First-principles data

Experimentally, Pd3Sn (Pm-3m) has a volume of 15.71 Å³/atom (diffraction). GAM predicts that L12 Pd3Sn [Pm-3m] has an average volume per atom of 16.8 Å³ per atom.
r2SCAN meta-GGA predicts that HgScAu2Si2 [P-6m2] (+4.5% biaxial strain in the (0001) plane) has an average volume per atom of 19.3 Å³ per atom.
PET-MAD-S 1.6 (machine-learned potential) gives Al2InN3 [Imm2] (-0.5% equibiaxial strain in (010)) an average volume per atom of 11.8 Å³ per atom.
DFT-LDA predicts that Sc3BiS2Te4 [R3m] has an average volume per atom of 26.5 Å³ per atom.
r2SCAN meta-GGA predicts that SnCdAg2STe3 [Cm] has an average volume per atom of 31.3 Å³ per atom.
SCAN gives AlZn2Y [R-3m] an average volume per atom of 19.1 Å³ per atom.
DFT (PBEsol) gives Ti3GeO8 [C222] an average volume per atom of 11.2 Å³ per atom.
PET-OMat-S (machine-learned potential) predicts that ordered In0.4Ga0.6As [Imm2] has an average volume per atom of 26.0 Å³ per atom.